Computed values

Compound	Space group	Case	Functional	Remark	Result	measured
W2S3Se	P3m1	-	GW (G0W0 from PBE)	-	computed band gap 1.26 eV	-
La3Si2	P4/mbm	at p = 1 GPa	RPBE	-	computed band gap 0.00 eV	-
SrGa2Se4 (strontium selenogallate)	Cccm	under biaxial strain of +2.4% in the (010) plane, other dimensions fixed	DFT (r2SCAN)	-	mean electron mass 0.41 m_e	-
InGa3Al2N6	Cm	ε_biax = -3% in the (001) plane	DFT (LDA)	-	mean electron mass 0.23 m_e	-
stishovite (silica)	-	-	BKS (force field)	doubtful	energy relative to the Cm structure -215.5 meV/atom	-
CaMgFeH6	F-43m	-0.75% biaxial strain in the (110) plane	HSEsol	-	computed band gap 3.92 eV	-
Sb3AlO4S2	Amm2	at 8 GPa	PET-OMat-S (machine-learned potential)	-	volume 14.9 Å³/atom	-
Sc2In3AlN6	Fmmm	applied [010]–[001] shear of +1.5%	DFT (r2SCAN)	-	energy relative to the unstrained cell 1.277 meV/atom; shear stress 2.341 GPa	-
Y2O2Te (yttrium oxytelluride)	I4/mmm	-	DFT (r2SCAN)	-	mean electron mass 1.71 m_e	-
MgZn3O4	P3m1	+0.8% biaxial strain in the (0001) plane	DFT (PBEsol)	-	mean electron mass 0.19 m_e	-
W2MnFe	P4/mmm	fixed V2MnFe cell	LAK	-	net moment 0.51 μB/atom	-
YAuO2	P6_3/mmc	ε_biax = -1.5% in the (0001) plane	DFT (PBE)	-	lowest optical phonon at the zone centre (negative if imaginary) 31.02 cm⁻¹; mean electronic relative permittivity 5.540; long-wavelength refractive index (mean over directions) 2.354	-
Pt2Ga3Sn	R3m	-	PET-MAD-S 1.6 (machine-learned potential)	-	shear modulus (Hill average) 16.91 GPa; Young's modulus (Hill average) 48.07 GPa; elastic constant C11 127.7 GPa; elastic constant C12 91.59 GPa; elastic constant C13 90.60 GPa; elastic constant C33 117.8 GPa	-
HfTiO4 (hafnium titanate)	Pc	-	DFT (PBEsol)	-	shortest distance from Ti to its first shell of neighbours 1.832 Å; longest distance from Ti to its first shell of neighbours 2.172 Å	-
NaFeF3 (sodium iron trifluoride)	Cmcm	ferromagnetic configuration	DFT (PBE)	-	largest spin moment on one atom 3.410 μB	NaFeF3 (Pnma): ordered moment 4.242 μB (for Fe, powder neutron diffraction)
AlGaO3	R3c	ε_biax = -2% in the (11-20) plane	HSE06@PBE	-	computed smallest direct gap 5.949 eV	AlGaO3 (alloy, R-3c): band gap 6.45 eV (film, XPS energy-loss onset)
Ti2Nb3VN6	P3m1	ε_biax = +3% in the (0001) plane	DFT (PBE)	-	computed band gap 0.00 eV	-
Cd2SeSO8	Amm2	-0.8% biaxial strain in the (001) plane	PBE+D3(BJ)	-	volume 13.9 Å³/atom	-
Sn2PtSSe5	-	sheet, biaxially strained in plane by +1.5%	DFT (PBEsol)	doubtful	electron affinity 4.78 eV	-
Al2Cu	P-3m1	[1-100] axis strained by +1.5%, remaining dimensions unchanged	EAM (force field)	doubtful: it relaxed to a cell whose proportions differ from the given one's by over 8%; without LO-TO splitting	top optical phonon 326 cm-1	-
TaNbSb2	Imm2	-	DFT (r2SCAN)	doubtful: it includes the strain energy of another functional's geometry	energy of formation -0.09 eV/atom	-
Mo4MnFeB4	P4/m	-	SevenNet-0 (machine-learned potential)	-	energy of formation -0.51 eV/atom	-
zinc-blende silicon carbide	-	ε_biax = -1% in the (001) plane	DFT (PBE)	-	lowest optical phonon at the zone centre (negative if imaginary) 785.5 cm⁻¹; mean electronic relative permittivity 6.969; long-wavelength refractive index (mean over directions) 2.640; birefringence (extraordinary less ordinary index) 0.013	unstrained SiC (3C, F-43m): electronic permittivity 6.38 (infrared transmission); unstrained SiC (moissanite, P63mc): size of the birefringence 0.043 (synthetic); unstrained SiC (β, F-43m): refractive index 2.647 (at 589 nm)
Ti3S4Se2	P-3m1	-	DFT (r2SCAN)	-	density of states at the Fermi level 0.122 states/eV per atom	-